Calculated properties

formula, symmetry, theory, result, expt.
Ca6MgHg2, "Immm, orthorhombic", DFT (r2SCAN), volume per atom 34 A^3/atom, -
RbIrTaO6, "Imm2, orthorhombic", a test of r2SCAN+rVV10's magnetic order (no splitting calculated), HSE06-calculated average altermagnetic (AM) splitting of opposite-spin bands 0.000 eV, -
YBC2N2, "R-3m, rhombohedral", r2SCAN+rVV10, net magnetization 0.0 μB/atom, -
KLa2Pt3As3, "P-6m2, hexagonal", DFT (r2SCAN), formation energy from the elements -1.2 eV/atom, -
FrCs2Bi, "Fm-3m, cubic", r2SCAN+rVV10, net magnetization 0.0 μB/atom, -
La2TeF4, R-3m, r2SCAN+rVV10, formation energy from the elements -3.9 eV/atom, -
NaLi2LuP2, "P-3m1, trigonal", DFT (r2SCAN), K0 43 GPa, -
YIrSn, "P-62m, hexagonal", r2SCAN+rVV10, ΔE vs. competing phases -78 meV/atom; N(EF) 0.64 per eV per atom, -
AlCrO4H2, "P-3m1, trigonal", r2SCAN+rVV10, net magnetization 0.0 μB/atom, -
PdSn2, "Fm-3m, cubic", DFT (r2SCAN), volume per atom 23 A^3/atom, PdSn2 (I41/acd): volume 21.37 Å³/atom (diffraction)
Na3GdMn2O6, P-1, DFT-PBEsol, volume per atom 12 A^3/atom, -
RhGeO4, "I4_1md, tetragonal", DFT (r2SCAN), ρ_calc 6.71 g/cm^3; ΔE vs. competing phases 23 meV/atom; atomization energy per atom 4.81 eV/atom; N(EF) 0.13 per eV per atom, -